- YScAl2O6 in P21/c: DFT (r2SCAN) electron effective mass 0.54 m₀
- cesium gallium vanadium arsenide Cs$_4$GaVAs$_4$ in I222, -2.4% isotropic strain within the (010) plane: PET-OMat-S (machine-learned potential) strain-induced change in total energy 4.508 meV per atom, mean in-plane normal stress in the tension-positive convention -0.824 GPa
- intermetallic Au$_2$Pb in Fd-3m, -1% isotropic strain within the (001) plane: EAM (force field) V/N 21.0 Å³ per atom [measured: unstrained Au2Pb (Fd-3m): volume = 20.75 Å³/atom (diffraction)]
- titanium bromide TiBr$_3$, sheet, under an in-plane biaxial strain of +0.75%: MS2 electron affinity (EA) 4.75 eV
- yttrium indium gallium oxide Y$_2$InGaO$_6$ in R3: PW91 calculated minimum direct band gap 3.712 eV
- copper nickel selenide Cu$_2$NiSe$_3$ in P-6m2: DFT-PBE electronic DOS in a window of about ±0.4 eV centered on the Fermi energy 0.665 states/eV per atom, electron spin polarization in an energy window around E$_F$ -15.24 %, largest on-site spin moment 0.408 μ_B
- Au$_8$O$_3$S in P-42m: PW91 hole effective mass (harmonic mean over directions) 0.269 m₀
- intermetallic PdCo in R-3m, -1.5% isotropic strain within the (0001) plane: DFT-PBEsol (remark: not the ground state) V/N 12.5 Å³ per atom
- Ce3TiO8 in C2/m: DFT (r2SCAN) V/N 12.4 Å³ per atom
- Ba2PbNbO6 in P4/mmm: MACE-MPA-0 (machine-learned potential) E$_{form}$ -2.48 eV/atom
- C40 NbSi$_2$ in P6$_4$22, under uniaxial strain of -1.5% in the [1-100] direction: revPBE electronic DOS in a window of about ±0.2 eV centered on the Fermi energy 0.395 states/eV per atom
- GaAl5N6 in Pm: PET-OMAD-S (machine-learned potential) polycrystalline shear modulus in the Voigt-Reuss-Hill approximation 112.1 GPa, E$_{VRH}$ 281.6 GPa, VRH Poisson's ratio 0.256, theoretical Vickers hardness (H$_v$, empirical model) 16.92 GPa, polycrystalline longitudinal sound velocity 9.542 km s⁻¹, aggregate shear-wave velocity V$_S$ 5.464 km s⁻¹
- Fe5CoSe6 in P-3m1, +1.5% uniaxial strain along [11-20], other dimensions held: DFT-PBE average nearest-neighbour interatomic distance 2.487 Å, distance from selenium to the closest atom in its first coordination shell 2.505 Å, distance from Se to its farthest first-shell neighbor 2.613 Å
- Pd$_2$Ni$_2$GeSi$_3$ in Pm, -0.75% isotropic strain within the (010) plane: DFT (LDA) electronic DOS in a window of about ±0.2 eV centered on the Fermi energy 0.241 states/eV per atom, strain-induced change in total energy 0.943 meV per atom, mean in-plane normal stress in the tension-positive convention -1.416 GPa
- sodium lithium copper selenide NaLiCu$_2$Se$_2$ in Immm, -2% isotropic strain within the (001) plane: DFT-PBEsol distance from Cu to its farthest first-shell neighbor 2.257 Å, out-of-plane strain ε$_⊥$ for the (001) orientation 1.938 %
- Sn$_2$Ge$_7$Pb$_3$ in P3m1: MACE-MPA-0 (machine-learned potential) V/N 29.6 Å³ per atom
- WS2, sheet, -2% biaxial strain in its plane: DFT-PBEsol (remark: without LO-TO splitting) highest Γ-point phonon frequency 447 cm^-1
- ScInN2 in R-3m, +1.6% uniaxial strain along [0001]: vdW-DF2 calculated minimum direct band gap 2.398 eV
- tantalum niobium nitride TaNbN$_2$ in P-6, shear strain of +2.25% between the [11-20] and [1-100] directions: DFT-PBE electronic DOS in a window of about ±0.4 eV centered on the Fermi energy 0.127 states/eV per atom
- YSn3 in Pm-3m: DFT (LDA) V/N 24.4 Å³ per atom
- calcium titanium ruthenium oxide Ca$_2$TiRuO$_6$ in I4/m: SevenNet-l3i5 (machine-learned potential) lowest zone-center optical phonon frequency (negative if imaginary) -117.7 cm^-1
- Ga$_4$SbP$_3$As$_2$ in Cm, +2% isotropic strain within the (001) plane: SevenNet-0 (machine-learned potential) (remark: doubtful: it relaxed to a cell whose proportions differ from the given one's by over 8%) V/N 23.6 Å³ per atom
- lithium niobium oxide Li$_2$NbO$_2$ in C2/m: rSCAN electronic DOS in a window of about ±0.4 eV centered on the Fermi energy 0.188 states/eV per atom
- Ga2TeSe in Fmmm, -0.5% biaxial strain in the (001) plane: DFT-PBE a-axis lattice constant 6.531 Å, unit-cell edge length b 11.27 Å, unit-cell parameter c 11.47 Å, density ρ 5.444 g/cm^3, average nearest-neighbour interatomic distance 2.718 Å, distance from gallium to the closest atom in its first coordination shell 2.470 Å
- indium telluride InTe in I4/mcm, +1% isotropic strain within the (001) plane: DFT (LDA) strain-induced change in total energy 0.991 meV per atom, mean in-plane normal stress in the tension-positive convention 0.441 GPa
- fcc Pt: PBE+SOC electronic DOS in a window of about ±0.2 eV centered on the Fermi energy 1.648 states/eV per atom, Fermi-surface average of v$_F$ 3.870 10⁵ m/s
- wurtzite MgS in P6$_3$mc, +0.8% isotropic strain within the (0001) plane: DFT-PBEsol a-axis lattice constant 4.058 Å, unit-cell parameter c 6.359 Å, density ρ 2.064 g/cm^3, average nearest-neighbour interatomic distance 2.452 Å, distance from sulfur to the closest atom in its first coordination shell 2.452 Å, distance from S to its farthest first-shell neighbor 2.455 Å [measured: unstrained MgS (cubic, Fm-3m): density = 2.68 g/cm³ (theoretical density)]
- lanthanum yttrium lutetium oxide LaYLu$_2$O$_6$ in P4/mmm, at 1.5 GPa: PBE0@PBE calculated electronic band gap 4.81 eV
- Cr$_2$I$_2$ClBr$_3$, sheet: SCAN (remark: doubtful) ionization energy 6.80 eV
- barium strontium titanium oxide Ba$_2$SrTi$_3$O$_9$ in Cmmm, under uniaxial strain of +1.2% in the [100] direction: rigid-ion Morse (force field) V/N 12.6 Å³ per atom
- Rb$_4$Cl$_3$Br in Pmmm: DFT (LDA) V/N 28.3 Å³ per atom
- sodium beryllium arsenide NaBeAs in P6$_3$/mmc: DFT-PBE V/N 19.1 Å³ per atom [measured: volume = 18.85 Å³/atom (diffraction)]